OsP$_4$Si$_4$ (P1, triclinic), +3% uniaxial strain along [010] | DFT (LDA) | calculated minimum direct energy gap 1.667 eV
MgS$_6$Sr$_5$ (C2/m, monoclinic), -1.2% uniaxial strain along [010] | DFT-HSE06 | calculated minimum direct energy gap 4.005 eV | energy difference ΔE with respect to the unstrained lattice 0.930 meV per atom | stress along the uniaxial loading direction (positive for tension) -0.964 GPa
corundum-type In$_2$S$_3$ | evGW@r2SCAN | calculated minimum direct energy gap 1.731 eV [experiment: In2S3 (β, I41/amd): smallest direct gap = 2.0 eV (300 K, optical)]
H$_6$PdRb$_2$ (Fm-3m, cubic), -0.8% uniaxial strain along [110] | M05-2X | calculated minimum direct energy gap 6.675 eV
PbPt$_3$Si$_2$Ti$_3$ (Imm2, orthorhombic) | sX-LDA | calculated minimum direct energy gap 1.039 eV
Ca$_2$LaNbO$_6$ (R3, rhombohedral), -1% biaxial strain in the (0001) plane | GAM | calculated minimum direct energy gap 3.683 eV
Mg$_4$OSb$_2$ (I4/mmm, tetragonal), on the lattice of Mg4Bi2O | TPSS | calculated minimum direct energy gap 0.866 eV
AlCuS$_2$ (C2, monoclinic) | DFT (LDA) | calculated minimum direct energy gap 2.040 eV [experiment: AlCuS2 (I-42d): band gap = 3.5 eV (optical absorption and thermoreflectance)]
ordered MgS$_{0.6}$Te$_{0.4}$ (I-4m2, tetragonal) | r2SCANh | calculated minimum direct energy gap 3.153 eV
CsIO$_6$Pb (P312, trigonal) | DFT-r2SCAN | calculated minimum direct energy gap 2.183 eV
CO$_3$Sr (C2/m, monoclinic), on the lattice of BaCO3 | DFT-r2SCAN | calculated minimum direct energy gap 4.373 eV
In2Ga2AsP2Sb (P2), at 1.5 GPa | DFT-r2SCAN | calculated minimum direct energy gap 0.360 eV
Al$_2$AsCuS$_2$ (I-4m2, tetragonal) | evGW0@r2SCAN | calculated minimum direct energy gap 1.786 eV
ordered LuI$_{0.5}$Cl$_{0.5}$Br$_2$ (P1, triclinic) | r2SCANh+SOC | calculated minimum direct energy gap 4.561 eV
BaSrSn2N4 (I-4), +1% uniaxial strain along [110] | DSH+SOC | calculated minimum direct energy gap 2.676 eV
ordered Cd$_{0.5}$Zn$_{0.5}$S$_{0.875}$Se$_{0.125}$ (P3m1, trigonal), on the lattice of Mg4Zn4S7Se | DD-RSH-CAM | calculated minimum direct energy gap 2.479 eV